DFT results

FeCoB (space group #127); GGA-PBE; volume per atom 8.9 Å³ per atom
NiMnCrO4 (space group #74); r²SCAN+U (remark: the magnetic order is undecided); total magnetic moment per atom 0.29 Bohr magnetons per atom
Rb2MoI2Cl4 (space group #139); r²SCAN+U+rVV10; computed band gap 0.96 eV
UPtAl (space group #189); r²SCAN; maximum on-site magnetic moment 2.16 μ_B; net magnetization 0.00 T; modulus of the electron spin polarization P(E_F) 0.0 %; ferromagnetic stabilization energy relative to the lowest competing magnetic order -5 meV per magnetic atom; vs expt.: ordered moment 1.16 μB (for U, 2 K, polarized neutron diffraction), saturation moment per atom 0.46 μB (magnetisation along the easy c axis)
LiCoPO4 (space group #9), element: Li; r²SCAN+U; binding energy averaged over all Li atoms in the crystal 4.58 eV/atom; V_avg for 100% Li extraction 4.58 V; volume change upon lithium uptake relative to the lithium-free structure -0.5 %; energy above competing phases after complete Li removal 65 meV per atom; voltage averaged over the extraction of all lithium 4.58 V
CuMoCl4 (space group #63); r²SCAN+U+rVV10; ΔE_f -1.01 eV/atom
Gd2AlSi2 (space group #71); r²SCAN; shear modulus of elasticity 60 GPa; Young's modulus 148 GPa
CsNa2Au3Sb2 (space group R-3m); HSE; computed smallest direct gap 0.80 eV; ρ 7.20 g/cc; formation energy with respect to competing phases -1 meV per atom
K2CuBi (space group #63); r²SCAN+rVV10; total magnetic moment per atom 0.00 Bohr magnetons per atom
ThTi2Ge2C (space group #123); r²SCAN; ρ 7.88 g/cc; atomization energy per atom 5.96 eV/atom; DOS at the Fermi level 0.534 per eV per atom
diamond (C); r²SCAN+D3; total magnetic moment per atom 0.00 Bohr magnetons per atom
V2CN (space group #166); GGA-PBE; ΔE_f -0.72 eV/atom
S2N2 (space group P21/c); r²SCAN+D4; ρ 2.30 g/cc; formation energy with respect to competing phases 717 meV per atom; vs expt.: density 2.3 g/cm³ (298 K, heavy-liquid method)
Y2Te4O11 (space group #15); DD-r²SCANH with spin-orbit coupling; computed band gap 5.49 eV
Fr2KYCl6 (space group Fm-3m); r²SCAN+rVV10; computed band gap 5.70 eV
Sr4Ni2V2O11 (space group #166); r²SCAN+U; volume per atom 13.2 Å³ per atom
TaOF3 (space group #63); HSE; computed smallest direct gap 4.86 eV
SrRuSbO6 (space group #162); r²SCAN; volume per atom 14.1 Å³ per atom
Lu2Ni2Ga (space group #71); r²SCAN; total magnetic moment per atom 0.00 Bohr magnetons per atom
CsSnI3 (space group #62); r²SCAN+rVV10; volume per atom 45.5 Å³ per atom; vs expt.: volume 43.59 Å³/atom (300 K, diffraction)
MgAl2Te4 (space group #111); HSE; computed smallest direct gap 2.38 eV
N2S5O6 (space group #1); r²SCAN+D4; ρ 2.20 g/cc; formation energy with respect to competing phases 264 meV per atom
VReCl6 (space group #157); HSE; Heyd–Scuseria–Ernzerhof (HSE06) energy gap E_g 1.53 eV
SiP2O7 (space group #176); r²SCAN+rVV10; total magnetic moment per atom 0.00 Bohr magnetons per atom
IrBO3 (space group #167); r²SCAN+U; computed band gap 2.10 eV
BaPtSn (space group #194); r²SCAN; ρ 8.25 g/cc; formation energy with respect to competing phases 127 meV per atom; atomization energy per atom 4.50 eV/atom; DOS at the Fermi level 0.89 per eV per atom
V2O4·H2O (space group Fmm2); r²SCAN+U; volume per atom 12.0 Å³ per atom
AgFeSe2 (space group #33); r²SCAN; total magnetic moment per atom 0.00 Bohr magnetons per atom
BiOF (space group #99); GGA-PBE; total magnetic moment per atom 0.00 Bohr magnetons per atom
Rh3Te8 (space group #148); GGA-PBE; shear modulus of elasticity 41.3 GPa; Young's modulus 101 GPa
Hf2MoRe3 (space group #194); GGA-PBE; compression modulus 243 GPa
CaPb2TeO6 (space group P21/c); r²SCAN; total magnetic moment per atom 0.00 Bohr magnetons per atom